First-principles data

r²SCAN predicts that Ti6Ga2O (Fm-3m, cubic) has a bulk modulus B_0 of 146 GPa. r²SCAN gives Y4ZrN5 (C2/m, monoclinic) a bulk modulus B_0 of 186 GPa. r2SCAN+rVV10 predicts that MgAs2 (C2/m, monoclinic) has a bulk modulus B_0 of 41 GPa. r2SCAN+rVV10 gives Pd3Te8 (R-3, rhombohedral) a bulk modulus B_0 of 71 GPa. r2SCAN+rVV10 gives La4Nb3VO16 (P-4, tetragonal) a bulk modulus B_0 of 126 GPa. r2SCAN+D4 gives Si2Se (Cmcm, orthorhombic) a bulk modulus B_0 of 37 GPa. r²SCAN predicts that Sc5As4Te (Immm) has a bulk modulus B_0 of 86 GPa. r²SCAN predicts that Ni5Zn2Sn (I4/mmm, tetragonal) has a bulk modulus B_0 of 178 GPa. r2SCAN+rVV10 gives Sr(SeH)I (P63mc) a bulk modulus B_0 of 18 GPa. r2SCAN+D4 gives GeTe (germanium telluride) (Pnma, orthorhombic) a bulk modulus B_0 of 23 GPa. When GeTe (R3m) is measured, the bulk modulus is 36.7 GPa (resonant ultrasound spectroscopy at room temperature).